Calculations on the (110) face of AgCaSr (No. 107) (10.7 Å thick film) with r²SCAN yield a WF of 2.67 eV.

Calculations on the (11-20) face of BiBr6CsLi2 (No. 148) (6.9 Å thick film) with GGA-PBEsol yield an electron affinity of 3.69 eV.

Calculations on O10Sr4Ti3 (No. 139) with HISS yield a calculated max. energy gap near EF of 4.097 eV and a calculated E_LUMO − E_HOMO of 4.097 eV. As measured, O10Sr4Ti3 (I4/mmm) has a band gap of 3.39 eV (film, 49.3 nm, in the basal plane, ellipsometry and reflectivity).

With r²SCAN, we obtain for a neutral Ni vacancy (V_Ni) (site 1 of 4) in CoNi9Zr2 (No. 123) (pure-element reservoirs, 48-atom supercell) an energy of formation of 1.81 eV.

Calculations on CuHf4Rh (No. 123) with vdW-DF-C09 yield an electronic density of states near the Fermi level (within about 0.4 eV) of 0.699 states/eV per atom.

Calculations on the (101) surface of YSc2Pd3 (P4/mmm) (9.4 Å film) with GGA-PBEsol yield a calculated band gap Eg of 0.00 eV.

Calculations on the (010) face of Mo2V (No. 63) (13.0 Å thick film) with PET-OMAD-S (machine-learned potential) yield a surface energy γ of 3.03 J m⁻².

With BEEF-vdW, we obtain for Cu2ZnSnS4 (I-42m) (remark: doubtful: the result may have an error that comes from the set-up or the analysis) a calculated max. energy gap near EF of 0.412 eV.

Calculations on As2Mo9Nb3S6Se16 (No. 157) (dopants close together) with HSE06+D3(BJ) yield an electronic density of states near the Fermi level (within about 0.4 eV) of 0.304 states/eV per atom.

With GGA-PBEsol, we obtain for the (100) face of Cu2O8Ru3 (No. 12) (4.7 Å thick film) a WF of 5.22 eV.

With SOGGA, we obtain for Cd substituting for Ca (12-fold site) in Ca3Pd9B2Ge (P-3) (1 in 9) (remark: doubtful: it includes the strain energy of another functional's geometry) a substitution energy of 0.94 eV.

With GGA-PBEsol, we obtain for the (11-20) surface of KCuTe (P63/mmc) (11.0 Å film) a surface energy γ of 0.40 J m⁻².

With TASK, we obtain for the (100) face of K2S3 (No. 36) (14.3 Å thick film) an electron affinity of 2.36 eV.

Calculations on the (101) face of In4Mg5Pd4 (No. 87) (9.9 Å thick film) with r²SCAN yield a WF of 3.73 eV.

With r²SCAN, we obtain for In incorporated on the Au sublattice (In_Au) in AuGe4Pt3Sr2 (No. 115) (substituted fraction x = 1/4) an electronic density of states near the Fermi level (within about 0.4 eV) of 0.410 states/eV per atom.

Calculations on neutral Ti on the I site in TiBr2I (Ama2) (pure-element reservoirs, 32-atom supercell) with r2SCAN+D3(BJ) (remark: doubtful: it includes the strain energy of another functional's geometry) yield an energy of formation of 2.66 eV.